Within PET-OMAD-S (machine-learned potential), CsTlP2S6 in Imm2 (-2.4% biaxial strain in the (100) plane) is found to have a volume per atom of 25.8 Å3/atom.
Within PBEsol, ScInO3 in P63/mmc is found to have a second-order elastic constant C33 of 252.2 GPa, a second-order elastic constant C44 of 63.68 GPa, a Poisson's ratio from the Hill-averaged bulk and shear moduli of 0.336, a longitudinal wave velocity of the polycrystalline aggregate of 6.756 km s⁻¹, a polycrystalline shear wave velocity of 3.357 km s⁻¹ and a Debye characteristic temperature from elastic data of 479.8 K.
Within r²SCAN, SnGeGaSb3Te8 in Pm is found to have a calculated density of 6.278 g cm⁻³, a mean nearest-neighbor separation of 2.902 angstrom, a lattice parameter along the a axis of 7.248 angstrom, a b-axis length of 4.189 angstrom, a c-axis lattice parameter of 14.55 angstrom and a conventional unit cell angle β of 99.56 °.
Nb2SnNiO8 in C2/m (under biaxial strain of -1% in the (001) plane) was studied in PBE, where its first-shell O bond distance (max.) equals 2.141 angstrom and its relative change in the (001) interplanar spacing equals 0.665 %.
BaCu3Ru4O12 in Im-3 was studied in LDA+U, where its magnetic moment equals 0.01 μB per atom.
cadmium germanium nitride (CdGeN2) in R3m (with the lattice vectors of CdSiN2) was studied in PBE, where its mean nearest-neighbor separation equals 1.890 angstrom and its d_avg (Ge site to first-shell neighbours) equals 1.732 angstrom.
Within r2SCAN+D3(BJ), B6N5P in P-6m2 is found to have a lattice parameter along the a axis of 2.645 angstrom, a c-axis lattice parameter of 20.05 angstrom, a calculated density of 2.268 g cm⁻³ and a mean nearest-neighbor separation of 1.527 angstrom.
Within PBE, platinum (Pt) is found to have a compression modulus of 253 GPa. As measured, it has a bulk modulus of 282.7 GPa (298 K).
NiPdFe2 in P4/mmm (under biaxial strain of -1.5% in the (001) plane) was studied in PBEsol, where its volume per atom equals 11.8 Å3/atom.
Zn2SSe in F-43m was studied in WC, where its calculated bandgap energy equals 1.41 eV.
manganese telluride (MnTe) in P63/mmc was studied in AM05 (remark: doubtful), where its average DOS within approximately ±0.2 eV of the Fermi level equals 0.352 states/eV per atom.
Within PBEsol, an ultrathin sheet of tungsten disulfide (WS2) (with the lattice vectors of WSe2) is found to have an IP of 5.50 eV.
NaLiSb2F12 in R-3m (+1.6% biaxial strain in the (10-10) plane, other dimensions held) was studied in PET-OMat-S (machine-learned potential), where its total energy per atom referenced to zero strain equals 1.513 meV/atom and its average in-plane stress (tensile positive) equals 0.833 GPa.
Within PET-OMat-S (machine-learned potential), SnHgNi2 in P-3m1 is found to have a lowest zone-centre optic mode frequency (negative when imaginary) of 37.14 1/cm.
Within MACE-MPA-0 (machine-learned potential), ScAsO4 in I-4 (remark: without LO-TO splitting) is found to have a highest-frequency Γ mode without LO–TO splitting of 902 1/cm.
B2 cobalt aluminide in Pm-3m was studied in PBE (remark: doubtful), where its average DOS within approximately ±0.2 eV of the Fermi level equals 0.447 states/eV per atom, its second-order elastic constant C11 equals 280.4 GPa, its Poisson's ratio from the Hill-averaged bulk and shear moduli equals 0.246 and its longitudinal wave velocity of the polycrystalline aggregate equals 7.279 km s⁻¹.
Within PBE, TiW2HfO8 in Pmmm is found to have a formation energy from the elements of -2.45 eV atom⁻¹.
hcp iron was studied in PET-MAD-S 1.6 (machine-learned potential), where its volume per atom equals 9.8 Å3/atom. Measurements on Fe (Im-3m) find a volume of 11.77 Å³/atom (300 K, diffraction).
Within mBJ, SnZrSr2O6 in P4/mmm (remark: doubtful) is found to have a directionally averaged hole effective mass (harmonic mean) of 1.732 m_0.
AlGaBiInSb4 in Ama2 was studied in HSEsol, where its calculated bandgap energy equals 0.00 eV.
SnRuPb2O6 in C2/m was studied in PBE (remark: doubtful: it includes the strain energy of another functional's geometry), where its formation energy from the elements equals -1.06 eV atom⁻¹.
Within PBEsol, GST124 (GeSb2Te4) in R-3m (under biaxial strain of +1.5% in the (10-10) plane) is found to have a calculated bandgap energy of 0.00 eV.
SnSiSe4 in C2 (under biaxial strain of -0.5% in the (001) plane) was studied in MACE-MPA-0 (machine-learned potential), where its volume per atom equals 32.9 Å3/atom.
Bi2Na3 in C2/c (+1.2% uniaxial strain parallel to [100]) was studied in PBEsol (remark: doubtful), where its average DOS within approximately ±0.2 eV of the Fermi level equals 0.297 states/eV per atom.
Within PBE, CsPbI3 in Pm-3m is found to have a calculated smallest valence-to-conduction band gap at the same k-point of 1.467 eV.
Within RPBE, Ag2Tl2AsCl in Pmn21 (+2% uniaxial strain along [001], other dimensions held) is found to have an average DOS within approximately ±0.4 eV of the Fermi level of 0.113 states/eV per atom.
Within PBEsol, SnHf2Cd3O9 in P3m1 (remark: doubtful: the gap is so narrow that the bands may be inverted) is found to have a me* of 0.20 m_0.
Within PBEsol, MnBaPAs in I4/mmm (under biaxial strain of +1.6% in the (110) plane) is found to have a lattice parameter along the a axis of 3.934 angstrom, a c-axis lattice parameter of 23.46 angstrom, a calculated density of 5.456 g cm⁻³, a mean nearest-neighbor separation of 2.694 angstrom, a shortest bond length from Ba to its first coordination sphere of 3.330 angstrom and a first-shell Ba bond distance (max.) of 3.934 angstrom.
MoNbN2 in P-6m2 was studied in PBE (remark: without LO-TO splitting), where its highest-frequency Γ mode without LO–TO splitting equals 582 1/cm.
Within PBE, Cu3AgOS in R3m is found to have a lowest zone-centre optic mode frequency (negative when imaginary) of 55.92 1/cm.
Within PBE0, AlBN2 in Pmm2 is found to have a calculated bandgap energy of 4.37 eV.
Within PBEsol, RbAlO2 in Fd-3m (-0.8% biaxial strain in the (111) plane) is found to have a volume per atom of 16.3 Å3/atom. Experiment gives unstrained RbAlO2 (Fd-3m) a volume of 15.47 Å³/atom (diffraction).